Computed values

Experimentally, unstrained AlSb (F-43m) has a volume of 28.86 Å³/atom (diffraction). Calculations on AlSb (+3% biaxial strain in the (110) plane) with PET-MAD-S 1.6 (machine-learned potential) yield a mean atomic volume of 30.8 Å³ per atom.

Calculations on GaAlAsSb (Pmm2) (-3% biaxial strain in the (001) plane, other dimensions held) with HSE06@PBE yield a calculated band gap of 0.74 eV.

Measurements on ScN (Fm-3m) find a volume of 10.94 Å³/atom (diffraction). With DFT (LDA), we obtain for rock-salt ScN (Fm-3m) a mean atomic volume of 10.8 Å³ per atom.

Calculations on GaAlBP₃ (C222₁) (+1.5% shear strain between [010] and [001]) with DFT-PBE yield a me* of 0.35 m_0.